Within HSE06, rhombohedral cesium germanium chloride [R3m] is found to have a calculated band gap of 2.43 eV. PdSeS [P2_1] was studied in r²SCAN+rVV10, where its density equals 5.85 g/cm³, its energy above competing phases equals 13 meV/atom and its cohesive energy equals 3.72 eV/atom. BaYCuTeSe2 [Cmcm] was studied in HSE06, where its calculated least direct gap equals 1.64 eV, its density equals 5.54 g/cm³ and its energy above competing phases equals 26 meV/atom. Within HSE06, Tl6MgI10 (thallium magnesium iodide) [P-31c] is found to have a calculated band gap of 1.73 eV. TlCr5Te6Se2 [C2/m] was studied in PBE, where its density equals 6.41 g/cm³, its energy above competing phases equals 15 meV/atom, its cohesive energy equals 3.30 eV/atom and its states at Fermi level equals 0.24 per eV per atom. CsMnVSe4 (cesium manganese vanadium selenide) [I-4] was studied in r2SCAN, where its largest atomic moment equals 4.09 μB, its magnetisation equals 0.00 T and its lead of parallel spins over the best other order equals -6.1 meV per magnetic atom. Within r²SCAN+U, Ni5Mn2O8 (nickel manganese oxide) [Immm] is found to have a density of 5.94 g/cm³ and an energy above competing phases of 28 meV/atom. LiGaAs2O7 [C2] was studied in HSE06, where its calculated least direct gap equals 5.13 eV. the Re-Co-Al compound Re4CoAl4 [I4mm] was studied in r2SCAN, where its volume equals 13.7 Å³ per atom. Within r2SCAN, GdPt2Si2 (gadolinium platinum silicide) [P4/nmm] is found to have a volume of 17.3 Å³ per atom. In the lab, it shows a volume of 17.17 Å³/atom (diffraction). Within DD-r²SCANH with spin-orbit coupling, TlBa2TaO6 [Fm-3m] is found to have a calculated band gap of 4.66 eV. PrRuSi (praseodymium ruthenium silicide) [P4/nmm] was studied in PBE, where its density equals 7.07 g/cm³, its energy above competing phases equals -36 meV/atom and its states at Fermi level equals 0.67 per eV per atom. Within r2SCAN, ScFe4Si2 (scandium iron silicide) [Pnnm] is found to have a net magnetic moment of 0.00 μB per atom. Ti2GeO6 [C2] was studied in HSE06, where its calculated band gap equals 4.89 eV. Within r²SCAN+U, LiMg5Co2O8 (lithium magnesium cobalt oxide) [Immm] is found to have a volume of 9.2 Å³ per atom. LiNi3H5 (lithium nickel hydride) [Cmcm] was studied in r2SCAN, where its formation energy equals -0.14 eV per atom. Within HSE06, RbPbSbF6 [Imm2] is found to have a calculated least direct gap of 5.52 eV. Within r²SCAN+U, Ba2VF6 (barium vanadium fluoride) [I4/mmm] is found to have a formation energy of -3.79 eV per atom. Within HSE06, Cs2RbYF6 (cesium rubidium yttrium fluoride) [Fm-3m] is found to have a calculated least direct gap of 8.44 eV. CsAu2Bi [P4/nmm] was studied in r²SCAN+rVV10, where its density equals 8.95 g/cm³ and its cohesive energy equals 2.94 eV/atom. Fe3Al2Si3 (iron aluminum silicide) [P-1] was studied in r²SCAN+rVV10, where its calculated least direct gap equals 0.43 eV. Experimentally, it has a band gap of 0.18 eV (polycrystal, Arrhenius plot of resistivity). BaMgMn4As4 (barium magnesium manganese arsenide) [I-4m2] was studied in r2SCAN, where its density equals 5.01 g/cm³ and its cohesive energy equals 3.59 eV/atom. Within PBE, magnesium antimonide (Mg3Sb2) [P-3m1] is found to have a volume of 26.6 Å³ per atom. In experiments on Mg3Sb2 (P-3m1), the volume is 26.18 Å³/atom (diffraction). Within r2SCAN, rubidium molybdate (Rb2MoO4) [Fddd] is found to have a volume of 21.8 Å³ per atom. In the lab, Rb2MoO4 (C2/m) shows a volume of 20.24 Å³/atom (diffraction). LuAl3Se6 (lutetium aluminum selenide) [C2/m] was studied in r²SCAN+rVV10, where its density equals 4.77 g/cm³, its energy above competing phases equals 40 meV/atom and its cohesive energy equals 4.43 eV/atom. Bi2CuO2I3 [C2221] was studied in r²SCAN+rVV10, where its net magnetic moment equals 0.00 μB per atom. AgZn2InS4 (silver zinc indium sulfide) [Pmn2_1] was studied in HSE06, where its calculated band gap equals 2.27 eV. As measured, Ag0.5In0.5ZnS2 (alloy) has an optical gap of 1.95 eV (solid solution of ZnS and AgInS2). Sr2NF [Fd-3m] was studied in HSEsol, where its volume equals 18.3 Å³ per atom. Within r2SCAN, Cu3PdO4 (copper palladium oxide) [P4_2/m] (remark: the magnetic order is undecided) is found to have a net magnetic moment of 0.00 μB per atom. Within r2SCAN, copper(I) sulfide (Cu2S) [Pn-3m] is found to have a formation energy of -0.12 eV per atom. Experiment gives Cu2S (chalcocite, P21/c) a formation enthalpy of -79.5 kJ/mol (298.15 K). Within r²SCAN+rVV10, polonium tetraiodide (PoI4) [C2/c] is found to have a calculated band gap of 1.72 eV. Within r2SCAN, Zr2SnGeTe2 [P4/nmm] is found to have a shear modulus of 61 GPa and a Young's modulus of 149 GPa.